Computed values

Task: estimate the AM05 result for Li2CdIn [F-43m].
Answer: near-Fermi-level density of states (DOS, window half-width ≈ 0.2 eV) 0.250 states/eV per atom and mean magnitude of the group velocity on the Fermi surface 11.08 10⁵ m/s

When La2O2S (P-3m1) is measured, the volume is 19.70 Å³/atom (diffraction).
Q: What does r2SCAN meta-GGA give for lanthanum oxysulfide [I4/mmm, tetragonal]?
A: The atomic volume is 19.7 Å³/atom.

Task: estimate the HSE06 hybrid DFT result for MgZnIn [F4̄3m, cubic].
Answer: elastic modulus C44 30.00 GPa, Poisson's ratio from the Hill-averaged bulk and shear moduli 0.265, polycrystalline longitudinal sound velocity 4.020 km s⁻¹, aggregate shear-wave velocity VS 2.273 km s⁻¹ and Debye temperature from elastic constants 268.0 K

Task: estimate the HSE03 result for Sc2Co5IrB4 [Cmmm].
Answer: calculated energy gap 0.00 eV

Task: estimate the mBEEF result for LaLuP2 [P4/mmm].
Answer: near-Fermi-level density of states (DOS, window half-width ≈ 0.2 eV) 0.032 states/eV per atom

Q: What does HSE06 hybrid DFT give for Ag₂CdZrS₄ [I4̄2m, tetragonal] ((100) plane strained biaxially by -1.5%) (remark: without LO-TO splitting)?
A: The highest Γ-point phonon frequency is 368 1/cm.

Task: estimate the GGA-PBEsol result for Ag₃NO₃Se [R3c, rhombohedral].
Answer: atomic volume 14.7 Å³/atom

Task: estimate the GGA-PBEsol result for La₃As₂Se [Immm, orthorhombic].
Answer: atomic volume 28.1 Å³/atom

Q: What does HSE06 hybrid DFT give for MgGeZn2SO3 [Pmm2]?
A: The atomic volume is 16.7 Å³/atom.

Task: estimate the HSE06 hybrid DFT result for SbAsP₆ [R3, rhombohedral].
Answer: enthalpy of formation 0.09 eV/atom

Task: estimate the r2SCAN meta-GGA result for BSi₂As [I4̄2d, tetragonal].
Answer: atomic volume 16.2 Å³/atom

Q: What does BEEF-vdW give for LaPdMnGe2 [I-4m2]?
A: The atomic volume is 19.9 Å³/atom.

Task: estimate the r2SCAN meta-GGA result for CaCl₄ [P1̄, triclinic].
Answer: atomic volume 26.6 Å³/atom

Task: estimate the GGA-PBEsol result for Sn₄CdTe₅ [I4/m, tetragonal].
Answer: near-Fermi-level density of states (DOS, window half-width ≈ 0.2 eV) 0.129 states/eV per atom, GH 24.41 GPa, E_Hill 62.69 GPa, Poisson's ratio from the Hill-averaged bulk and shear moduli 0.284, polycrystalline longitudinal sound velocity 3.466 km s⁻¹ and aggregate shear-wave velocity VS 1.903 km s⁻¹

Q: What does HSE06 hybrid DFT give for Ca₃SnSe₄ [P4/mmm, tetragonal] (0.5 GPa)?
A: The calculated energy gap is 0.70 eV.

Task: estimate the PET-OMAD-S+D3(BJ) (machine-learned potential) result for ordered Mg₀.₂Zn₀.₈O [R3m, rhombohedral].
Answer: bulk modulus K 143 GPa

Q: What does PET-OMat-S (machine-learned potential) give for CsRb₂Bi [Fm3̄m, cubic]?
A: The enthalpy of formation is -0.32 eV/atom.

Task: estimate the GGA-PBEsol result for HfMoP [P6̄2m, hexagonal].
Answer: phonon-induced electrical resistivity parallel to the basal plane at 300 K 64.28 μΩ-cm, phonon-limited electrical resistivity ρc at 300 K 26.71 μΩ-cm, λ 0.256 and electron mean free path at 300 K 6.884 nm

Q: What does GGA-PBEsol give for Cu2HfP2 [P-3m1] (at 4 GPa)?
A: The lowest ω_opt(Γ) (< 0 if imaginary) is 120.2 1/cm.

When unstrained Ca3WO6 (P21/c) is measured, the static permittivity is 15.3 (polycrystal, microwave dielectric measurement).
Q: What does r2SCAN meta-GGA give for Ca3WO6 [P21/c] (+1.5% shear strain between [100] and [010])?
A: The static dielectric constant ε0 is 24.2.

Q: What does HSE06 hybrid DFT give for Hf2Ta2CN2 [Imm2]?
A: The enthalpy of formation is -1.11 eV/atom.

Q: What does PET-OMAD-S (machine-learned potential) give for Tl₂GeCl₅Br [I4mm, tetragonal]?
A: The elastic modulus C44 is 10.72 GPa, the ω_max(Γ) of the simulation cell is 300.9 1/cm, the Poisson's ratio from the Hill-averaged bulk and shear moduli is 0.302, the polycrystalline longitudinal sound velocity is 2.365 km s⁻¹, the aggregate shear-wave velocity VS is 1.259 km s⁻¹ and the Debye temperature from elastic constants is 141.5 K.

Task: estimate the HSE06 hybrid DFT result for Lu₅TlWO₁₂ [P1, triclinic].
Answer: calculated lowest direct bandgap 4.105 eV

Task: estimate the GGA-PBEsol result for BaLa2ZrO6 [R3].
Answer: lowest ω_opt(Γ) (< 0 if imaginary) 87.31 1/cm, orientationally averaged electronic relative permittivity εr,∞ 4.496, orientationally averaged refractive index in the long-wavelength limit 2.120 and ne − no -0.070